{"compound": "MgAg2I4", "space_group": "P-42m, no. 111", "method": "DFT (r2SCAN)", "formation energy per atom [eV atom⁻¹]": -0.8}
{"compound": "AlAsO4", "space_group": "Cmcm", "method": "SevenNet-l3i5 (machine-learned potential)", "remark": "without LO-TO splitting", "highest-frequency Γ mode without LO–TO splitting [cm^-1]": 891}
{"compound": "K2RbYI6", "space_group": "R3", "method": "DFT (PBEsol)", "elastic stiffness constant C33 [GPa]": 10.42, "elastic stiffness constant C44 [GPa]": 4.29, "Poisson's ratio from the Hill-averaged bulk and shear moduli": 0.368, "polycrystalline longitudinal elastic wave velocity vl [km/s]": 2.002, "polycrystalline transverse sound velocity [km/s]": 0.915, "Debye temperature (elastic) [K]": 84.72}
{"compound": "TlCdN3O6", "space_group": "R3, no. 146", "method": "AM05", "theoretical Eg [eV]": 2.0}
{"compound": "AgCaSb", "space_group": "P6_3mc, no. 186", "method": "DFT (r2SCAN)", "electron effective mass [mₑ]": 0.35}
{"compound": "Co2LaSi", "space_group": "R-3m, no. 166", "method": "MACE-MPA-0 (machine-learned potential)", "lowest zone-centre optic mode frequency (negative when imaginary) [cm^-1]": 67.11}
{"compound": "post-perovskite SnCaO3", "method": "DFT (r2SCAN)", "ρ [g/cm3]": 5.602, "mean nearest-neighbour (NN) spacing [angstrom]": 2.130, "unit-cell parameter a [angstrom]": 3.131, "unit-cell parameter b [angstrom]": 10.38, "unit-cell edge length c [angstrom]": 7.547, "smallest separation between any tin atom and another atom [angstrom]": 2.053, "measured": "SnCaO3 (perovskite type, Pnma): density = 5.572 g/cm³ (X-ray cell volume)"}
{"compound": "orthorhombic PdSi", "system": "biaxially strained by -3% in the (001) plane", "method": "DFT (LDA)", "volume per atom [Å3/atom]": 14, "measured": "unstrained PdSi (Pnma): volume = 14.65 Å³/atom (diffraction)"}
{"compound": "Sr2MnO2Cl2", "space_group": "I4/mmm", "system": "-0.8% uniaxial strain along [001]", "method": "DFT (r2SCAN)", "magnetic moment [μ_B/atom]": 0.7}
{"compound": "MoAs2", "space_group": "C2/m, no. 12", "system": "biaxially strained by -0.8% in the (001) plane", "method": "hybrid DFT (HSE06)", "volume per atom [Å3/atom]": 16, "measured": "unstrained MoAs2 (C2): volume = 16.77 Å³/atom (diffraction)"}
{"compound": "Sr2IrCd", "space_group": "Cm", "method": "DFT (r2SCAN)", "formation energy per atom [eV atom⁻¹]": -0.2}
{"compound": "PtRu5", "space_group": "P-62m, no. 189", "method": "DFT (PBEsol)", "lowest zone-centre optic mode frequency (negative when imaginary) [cm^-1]": 154.6, "ab-plane electron-phonon resistivity at 300 K [micro-ohm cm]": 23.13, "phonon-limited resistivity along the c axis at 300 K [micro-ohm cm]": 9.731, "electron-phonon mass enhancement parameter λ": 0.352, "electron mean free path at 300 K [nm]": 6.784}
{"compound": "Al3NiMg2", "space_group": "P6_3/mmc, no. 194", "method": "EAM (force field)", "bulk modulus B0 [GPa]": 84}
{"compound": "Au2ScHgSi2", "space_group": "P-6m2, no. 187", "method": "hybrid DFT (HSE06)", "lowest zone-centre optic mode frequency (negative when imaginary) [cm^-1]": 65.24}
{"compound": "NiNa2O2", "space_group": "R-3m, no. 166", "system": "constrained to the Ag2NiO2 lattice", "method": "DFT (PBEsol)", "magnetic moment [μ_B/atom]": 0.2}
{"compound": "ordered ZnSe0.5Te0.5", "space_group": "Pmm2, no. 25", "method": "DFT (PBEsol)", "theoretical minimum direct band gap [eV]": 0.971, "measured": "ZnSe0.5Te0.5 (alloy, F-43m): band gap = 2.12 eV"}